| Crystal | Symmetry | System | Method | Result | expt. |
|---|---|---|---|---|---|
| SrCd | Pm-3m, cubic | - | DFT-PBEsol | density of states within about 0.2 eV of the Fermi level 0.703 states/eV per atom; mean Fermi velocity 5.679 10⁵ m/s; Drude plasma energy (mean over directions) 4.848 eV; resistivity times mean free path, ρλ (mean over directions) 14.94 10⁻¹⁶ Ω m² | - |
| CuAlTe2 | I-42d, tetragonal | - | DFT-PBEsol | computed band gap 1.14 eV | band gap = 2.06 eV |
| LiPGeO4 | I-4 | - | HSE06@PBE | computed smallest direct gap 4.154 eV | - |
| Pb3NBi | Pm-3m, cubic | on the lattice of Ca3NBi | DFT-PBEsol | mean distance to the nearest neighbour 2.626 Å; mean distance from the Pb site to its 2 nearest neighbours 2.425 Å | - |